We ran r²SCAN+rVV10 on oxygen difluoride (OF2) (space group No. 44) and found that its cell volume per atom is 13.9 Å3/atom.
We ran r2SCAN on Al1 B4 Cr4 (space group No. 71) and found that its cell volume per atom is 8.8 Å3/atom.
When Ba1 Cd1 O6 Ti2 (space group No. 225) is calculated with HSE06, the cell volume per atom is 11.9 Å3/atom.
We ran r2SCAN on O12 Ru2 Y5 (space group No. 12) and found that its cell volume per atom is 13.1 Å3/atom.
We ran r2SCAN on moly disilicide (MoSi2) (space group No. 66) and found that its cell volume per atom is 13.3 Å3/atom. When MoSi2 (I4/mmm) is measured, the volume is 13.42 Å³/atom (diffraction).
We ran r2SCAN on As1 C2 Hf2 P1 Ta2 (space group No. 186) and found that its cell volume per atom is 14.5 Å3/atom.
When Be1 O4 Ta2 (space group No. 194) is calculated with HSE06, the cell volume per atom is 10.3 Å3/atom.
When zinc diarsenide (ZnAs2) (space group No. 33) is calculated with r²SCANh, the cell volume per atom is 23.3 Å3/atom. Experiment gives ZnAs2 (P21/c) a volume of 23.29 Å³/atom (diffraction).
We ran r²SCAN+U on Ga1 K1 O7 V2 (space group No. 14) and found that its cell volume per atom is 14.9 Å3/atom.
When F2 Mo2 O5 (space group No. 8) is calculated with r²SCAN+rVV10, the cell volume per atom is 13.4 Å3/atom.
When Se4 Si1 Tl2 Zn1 (space group No. 121) is calculated with HSE06, the cell volume per atom is 26.6 Å3/atom.
When Cs3Bi2V2O8(AsO4) (space group C2/c) is calculated with PBEsol, the cell volume per atom is 17.5 Å3/atom.
We ran rev-vdW-DF2 on rhombohedral diantimony triselenide and found that its cell volume per atom is 27.2 Å3/atom. Measurements on Sb2Se3 (Pnma) find a volume of 26.92 Å³/atom (diffraction).
When Ti3NbC3N (space group Pm-3m) is calculated with r2SCAN, the cell volume per atom is 10.3 Å3/atom.
We ran r²SCAN+rVV10 on LiGa3SnP4 (space group P3m1) and found that its cell volume per atom is 20.9 Å3/atom.
When MgHgSb2 (space group P21/c) is calculated with r2SCAN, the cell volume per atom is 29.0 Å3/atom.
When As1 Br1 Cd2 (space group No. 122) is calculated with HSE06+D3, the cell volume per atom is 30.0 Å3/atom.
When 1T-titanium(IV) telluride (space group No. 164) is calculated with r²SCAN+rVV10, the cell volume per atom is 27.3 Å3/atom. When it is measured, the volume is 26.76 Å³/atom (diffraction).
When B4 Cr3 Si1 V1 (space group No. 44) is calculated with r2SCAN, the cell volume per atom is 8.7 Å3/atom.
We ran r2SCAN on Ni1 O9 Ti3 Zn2 (space group No. 147) and found that its cell volume per atom is 10.2 Å3/atom.
When Al1 Ir1 O3 (space group No. 194) is calculated with HSE06, the cell volume per atom is 9.9 Å3/atom.
When Br2 Ca6 I1 N3 (space group No. 164) is calculated with r2SCAN, the cell volume per atom is 21.1 Å3/atom.
We ran r2SCAN on MgIn5Ga (space group Pbcm) and found that its cell volume per atom is 24.4 Å3/atom.
We ran r²SCAN+rVV10 on Bi2 K1 Zn2 (space group No. 139) and found that its cell volume per atom is 28.5 Å3/atom.
We ran r²SCAN+rVV10 on Li2CaSiTe4 (space group I-42m) and found that its cell volume per atom is 28.4 Å3/atom.
We ran r2SCAN on Be2Ge3O8 (space group Pmn21) and found that its cell volume per atom is 8.8 Å3/atom.
When Fe7Si3 (space group R-3m) is calculated with r2SCAN, the cell volume per atom is 10.7 Å3/atom.
When Cu2MoO4 (space group P2/c) is calculated with r²SCAN+U, the cell volume per atom is 12.4 Å3/atom.
When Al2 C2 W1 (space group No. 194) is calculated with HSE06, the cell volume per atom is 11.2 Å3/atom.
When ordered BaHg3Zr0.5Ti3.5O12 (space group No. 146) is calculated with r²SCANh, the cell volume per atom is 12.0 Å3/atom.
We ran r2SCAN on Sc2ZrC4 (space group P4/mmm) and found that its cell volume per atom is 12.0 Å3/atom.
When Cr1 Nb2 O6 (space group No. 136) is calculated with r2SCAN, the cell volume per atom is 11.1 Å3/atom.